DFT (PBEsol) predicts that Mn2PBr [Cm, monoclinic] (+2% [100] uniaxial strain, lateral dimensions fixed) has a net magnetic moment μ of 0.0 μ_B/atom. DFT (PBE) predicts that Zr2CaPbO6 [P4/mmm, tetragonal] has a ΔE_f of -2.8 eV/atom. DFT (PBEsol) gives Co4AgPdSn2 [R3m] a density of states N(E) averaged over approximately E_F ± 0.2 eV of 1.344 states/eV per atom, a spin polarisation near the Fermi level of -71.07 % and a largest atomic spin magnetic moment of 1.594 μB. HSEsol predicts that PbCs4Cl6 [R-3c, rhombohedral] (under biaxial strain of -0.8% in the (11-20) plane) has a calculated lowest direct band-gap energy E_dir of 5.203 eV. In the lab, unstrained PbCs4Cl6 (R-3c) shows an optical gap of 4.32 eV (polycrystal, optical absorption). DFT (PBEsol) gives BiAu2S3 [P21/c, monoclinic] an average volume per atom of 23 Å^3/atom. revPBE+D3(BJ) gives Ag2ClBr [R-3m, rhombohedral] (+3% (0001) biaxial strain, out-of-plane dimension fixed) a strain energy per atom of 11.63 meV per atom and a mean in-plane stress (negative in compression) of 2.612 GPa. DFT (PBEsol) predicts that a sheet of B2PN (+1.6% uniaxial strain along a shortest lattice vector, other dimensions held) (remark: doubtful: the differences between the cells may be largely numerical noise or rounding) has a m_e* of 0.56 m0. DFT (PBE) predicts that C5Si7 [P3m1] (+5.4% shear strain between [1-100] and [0001]) has a density of states N(E) averaged over approximately E_F ± 0.4 eV of 0.180 states/eV per atom, a strain energy per atom of 10.32 meV per atom and a σ_shear of 5.033 GPa. DFT (PBEsol) predicts that Pd2BaPAs [P4mm, tetragonal] has an average volume per atom of 21 Å^3/atom. PET-OMAD-S (machine-learned potential) predicts that zinc-blende GaN [F-43m] (+2.4% uniaxial strain along [001]) has a softest optical mode frequency at q = 0 (negative if unstable) of 520.7 cm-1. DFT (PBEsol) predicts that LaFe4P12 [Im-3] (+0.5% biaxial strain in the (001) plane) has a strain energy per atom of 0.785 meV per atom and a mean in-plane stress (negative in compression) of 1.941 GPa. PET-MAD-S 1.6 (machine-learned potential) gives InS [I4/mcm, tetragonal] (uniaxial strain ∥ [110]: -2.25%) an average volume per atom of 25 Å^3/atom. Experimentally, unstrained InS (Pnnm) has a volume of 23.29 Å³/atom (diffraction). PBE+D4 predicts that t-Te (under biaxial strain of +2% in the (0001) plane) (remark: without LO-TO splitting) has a maximum zone-center phonon frequency (no LO-TO splitting) of 137 cm-1. When unstrained Te (trigonal, P3121) is measured, the highest zone-centre phonon is 140 cm⁻¹ (300 K, Raman scattering). DFT (PBEsol) predicts that HgZn3S2Se2 [P3m1] has a harmonic average of the effective mass of holes over crystal directions of 0.229 m0, a Hill shear modulus of 25.51 GPa, an aggregate Young's modulus Y (VRH) of 67.82 GPa, a second-order elastic constant C11 of 99.89 GPa and a second-order elastic constant C12 of 51.15 GPa. DFT (PBE) predicts that Ga2Tl2P2SbAs [Pmm2, orthorhombic] has a density of states N(E) averaged over approximately E_F ± 0.2 eV of 0.089 states/eV per atom. PBE+D3(BJ) predicts that Zn2Cd2S3Se [P3m1, trigonal] (uniaxial strain ∥ [1-100]: +1.2%) has an average volume per atom of 23 Å^3/atom. SevenNet-0 (machine-learned potential) predicts that TaBiSr2O6 [Amm2, orthorhombic] has a softest optical mode frequency at q = 0 (negative if unstable) of -77.29 cm-1. DFT (PBEsol) gives NiCuAl3 [P3m1] (at 5 GPa) a dilatation ΔV/V of -3.528 %. DFT (PBE) predicts that Cr5TaN6 [Cm, monoclinic] has a ΔE_f of -0.6 eV/atom. DFT (PBE) predicts that TiZrPb2O6 [P4/mmm, tetragonal] has a crystallographic density D_x of 7.912 g/cc, a mean nearest-neighbour (NN) spacing of 2.162 Å, a lattice constant a of 4.100 Å, a cell parameter along the c axis of 8.111 Å and a mean distance d_avg of the 6 nearest atoms from the Zr site of 2.078 Å. DFT (PBE) predicts that Bi2Fe3Cr3 [P-6m2, hexagonal] has a lattice constant a of 5.848 Å, a cell parameter along the c axis of 4.343 Å, a crystallographic density D_x of 9.572 g/cc and a mean nearest-neighbour (NN) spacing of 2.477 Å. PBE+D3(BJ) predicts that Pb2KPCl2 [P-6m2, hexagonal] (under an applied pressure of 4 GPa) (remark: doubtful: the gap is so narrow that the bands may be crossed or inverted) has a calculated lowest direct band-gap energy E_dir of 0.878 eV. GW (G0W0 from PBE) predicts that SiS2-type BeI2 has a calculated lowest direct band-gap energy E_dir of 5.670 eV. DFT (r2SCAN) predicts that HfTiCN [Cm, monoclinic] has a ΔE_f of -1.6 eV/atom.